Calculated properties

* wurtzite Al0.75Sc0.25N with Hf on 18.8% of the cation sites and compensating vacancies on 6.25% of the cation sites, stress-free, one quasi-random Al24Sc12Hf9N48 cell: HSE (remark: not checked against measurements) unit-cell parameter a 3.431 Å, unit-cell parameter c 4.612 Å
* lutetium-doped AlN, hexagonal BN-like polymorph with planarity enforced, 16.7% cation-site doping, in-plane lattice fixed to that of wurtzite (0001) at +3% biaxial strain, one Al40Lu8N48 special quasirandom structure: GGA-PBEsol (remark: not checked against measurements) unit-cell parameter a 3.311 Å, unit-cell parameter c 4.402 Å
* polar orthorhombic (Pca21) ZrO2 with Ce on 9.38% of the cation sites, stress-free, one quasi-random Zr29Ce3O64 cell: r²SCAN unit-cell parameter a 5.313 Å, b 5.111 Å, unit-cell parameter c 5.141 Å
* cubic LiPdAl2 (space group #225): RPBE a-axis lattice constant 6.154 Å; vs experiment: a = 6.046 Å (diffraction)
* (Ca, Zr)-codoped w-AlN with Ca on 16.7% and Zr on 16.7% of cation sites, (0001) epitaxial film, -2% biaxial strain, alloy modeled by one Al32Ca8Zr8N48 SQS: r²SCAN (remark: not checked against measurements) unit-cell parameter a 3.244 Å, unit-cell parameter c 5.264 Å
* ZnO (wurtzite), La content 12.5% of cation sites, compensating cation vacancies 6.25% of cation sites, fully relaxed Zn39La6O48 supercell, one special quasi-random structure: r²SCAN+rVV10 (remark: not checked against measurements) unit-cell parameter a 3.286 Å, unit-cell parameter c 5.262 Å
* rutile TiO2, (111) layer strained 25% of the way to a lattice match with RuO2, symmetry C2/m, ideal rutile parent-cell axes, a ≤ b: r²SCAN+rVV10 (remark: not checked against measurements; its symmetry isn't settled) cell parameter a 4.570 Å, lattice constant b 4.570 Å, c-axis length 2.958 Å, V_cell/Z 30.89 Å³, largest absolute difference between a cell angle and 90° 0.4 °
* polar Pca2₁ Hf0.5Zr0.5O2 containing Mg on 3.12% of cation sites together with compensating O-site vacancies on 1.56% of O sites, (111) epitaxial film, +3% biaxial strain, alloy modeled by one Zr16Hf15MgO63 SQS: LDA (remark: not checked against measurements) unit-cell parameter a 5.247 Å, b 5.063 Å, unit-cell parameter c 5.065 Å
* (Zn, Mo)-codoped w-AlN with Zn on 25% and Mo on 8.33% of cation sites, fully relaxed Al32Zn12Mo4N48 supercell, one special quasi-random structure: LDA (remark: not checked against measurements) unit-cell parameter a 3.145 Å, unit-cell parameter c 5.036 Å
* cubic ScNi (space group #221): r²SCAN a-axis lattice constant 3.147 Å; vs experiment: a = 3.171 Å (CsCl type)
* anatase TiO2 supercell of 8 formula units with 2 Ti replaced by B and 1 O vacancy, lowest-energy config. found, stress σ = 0, s.g. P1, ideal anatase axes a ≤ b: r²SCAN+rVV10 (remark: not checked against measurements; the anatase cell is probably only metastable) cell parameter a 3.710 Å, lattice constant b 3.823 Å, c-axis length 9.439 Å, V_cell/Z 33.43 Å³, largest absolute difference between a cell angle and 90° 2.7 °
* polar Pca2₁ ZrO2 containing Al on 6.25% of cation sites together with compensating O-site vacancies on 1.56% of O sites, (111) epitaxial film, 0% biaxial strain, alloy modeled by one Zr30Al2O63 SQS: r²SCAN (remark: not checked against measurements) unit-cell parameter a 5.285 Å, b 5.054 Å, unit-cell parameter c 5.072 Å
* Al0.75Sc0.25N in the NaCl (B1) structure containing 2.08% zinc and 2.08% silicon on the metal sites, fully relaxed Al34Sc12SiZnN48 supercell, one special quasi-random structure: GGA-PBEsol (remark: not checked against measurements) unit-cell parameter a 4.173 Å
* (Mg, Ta)-codoped w-GaN with Mg on 8.33% and Ta on 4.17% of cation sites, fully relaxed Ga42Mg4Ta2N48 supercell, one special quasi-random structure: GGA-PBEsol (remark: not checked against measurements) unit-cell parameter a 3.209 Å, unit-cell parameter c 5.202 Å
* polar orthorhombic (Pca21) Hf0.5Zr0.5O2 with Ce on 12.5% of the cation sites, (111) film at +2% biaxial strain, one quasi-random Hf14Zr14Ce4O64 cell: LDA (remark: not checked against measurements) unit-cell parameter a 5.269 Å, b 5.096 Å, unit-cell parameter c 5.111 Å
* rock salt Al0.67Sc0.33N with Zn on 12.5% of the cation sites and compensating vacancies on 4.17% of the N sites, stress-free, one quasi-random Al26Sc16Zn6N46 cell: r²SCAN (remark: not checked against measurements) unit-cell parameter a 4.260 Å
* zinc and titanium co-doped zinc blende GaN, 25 at.% Zn and 25 at.% Ti on the cation sublattice, fully relaxed Ga24Zn12Ti12N48 supercell, one special quasi-random structure: LDA (remark: not checked against measurements) unit-cell parameter a 4.492 Å
* polar orthorhombic (Pca21) ZrO2 with Zn on 6.25% of the cation sites and compensating vacancies on 3.12% of the O sites, stress-free, one quasi-random Zr30Zn2O62 cell: HSE (remark: not checked against measurements) unit-cell parameter a 5.247 Å, b 5.062 Å, unit-cell parameter c 5.097 Å
* sphalerite-type Al0.67Sc0.33N with Si occupying 18.8% of the cation sublattice and compensating vacancies occupying 6.25% of it, fully relaxed Al20Sc16Si9N48 supercell, one special quasi-random structure: GGA-PBEsol (remark: not checked against measurements) unit-cell parameter a 4.493 Å
* oxygen-deficient Al-doped rutile TiO2 (2 Ti-site Al and 1 O vacancy in 16 f.u.), lowest arrangement found, (001) film clamped to the lattice of RuO2, space group Fmm2, the ideal rutile cell's axes a ≤ b: r²SCAN+rVV10 (remark: not checked against measurements; the rutile cell can't hold a distortion that may lower it) cell parameter a 4.466 Å, lattice constant b 4.466 Å, c-axis length 2.987 Å, V_cell/Z 29.78 Å³, largest absolute difference between a cell angle and 90° 1.1 °
* cubic germanium (space group #227), at a constant hydrostatic pressure of 4 GPa: r²SCAN a-axis lattice constant 5.587 Å
* beta-ZrNiH (space group #63), a < c < b: r²SCAN a-axis lattice constant 3.361 Å, lattice constant b 10.493 Å, c-axis length 3.898 Å; vs experiment: a = 3.367, b = 10.313, c = 4.063 Å (diffraction, on the paper's own axes)
* wurtzite GaN with Gd on 33.3% of the cation sites, (0001) film at -3% biaxial strain, one quasi-random Ga32Gd16N48 cell: r²SCAN (remark: not checked against measurements) unit-cell parameter a 3.311 Å, unit-cell parameter c 5.532 Å
* layered hexagonal (held flat) GaN with Zn on 12.5% of the cation sites and compensating vacancies on 4.17% of the N sites, stress-free, one quasi-random Ga42Zn6N46 cell: GGA-PBEsol (remark: not checked against measurements) unit-cell parameter a 3.336 Å, unit-cell parameter c 4.666 Å
* cubic cobalt metal (space group #225), ferromagnetically ordered: RPBE a-axis lattice constant 3.554 Å; vs experiment: a = 3.55 Å (fcc, 298 K)
* 8-formula-unit CaTiO3 perovskite supercell with 2 Hf substituted for Ti, SG P21, 1 SQS cell, unstressed, pc axes a ≤ b ≤ c: GGA-PBEsol (remark: not checked against measurements) cell parameter a 3.845 Å, lattice constant b 3.853 Å, c-axis length 3.860 Å, V_cell/Z 57.17 Å³, average bond angle at the anions bridging octahedra 151.2 °, largest absolute difference between a cell angle and 90° 1.4 °
* (Ca, Ge)-codoped w-AlN with Ca on 4.17% and Ge on 4.17% of cation sites, fully relaxed Al44Ca2Ge2N48 supercell, one special quasi-random structure: r²SCAN (remark: not checked against measurements) unit-cell parameter a 3.135 Å, unit-cell parameter c 5.018 Å
* (Li, B)-codoped w-ZnO with Li on 8.33% and B on 8.33% of cation sites, fully relaxed Zn40Li4B4O48 supercell, one special quasi-random structure: r²SCAN (remark: not checked against measurements) unit-cell parameter a 3.203 Å, unit-cell parameter c 5.105 Å
* wurtzite-type ZnO with magnesium substituted on 8.33% of the cation sites, fully relaxed Zn44Mg4O48 supercell, one special quasi-random structure: r²SCAN+rVV10 (remark: not checked against measurements) unit-cell parameter a 3.228 Å, unit-cell parameter c 5.189 Å
* tetragonal Ca7Ni4Sn13 (space group #83): r²SCAN a-axis lattice constant 11.207 Å, c-axis length 4.590 Å; vs experiment: a = 11.2, c = 4.594 Å (diffraction)
* perovskite phase of SrTiO3, (110) film clamped to the lattice of SrIrO3, space group Cc, pseudocubic axes a ≤ b: LDA (remark: not checked against measurements) cell parameter a 3.859 Å, lattice constant b 3.859 Å, c-axis length 3.894 Å, V_cell/Z 57.98 Å³, average bond angle at the anions bridging octahedra 170.2 °, largest absolute difference between a cell angle and 90° 1.1 °
* wurtzite-type AlN with gadolinium substituted on 8.33% of the cation sites, (0001) epitaxial film, +1% biaxial strain, alloy modeled by one Al44Gd4N48 SQS: GGA-PBEsol (remark: not checked against measurements) unit-cell parameter a 3.208 Å, unit-cell parameter c 5.001 Å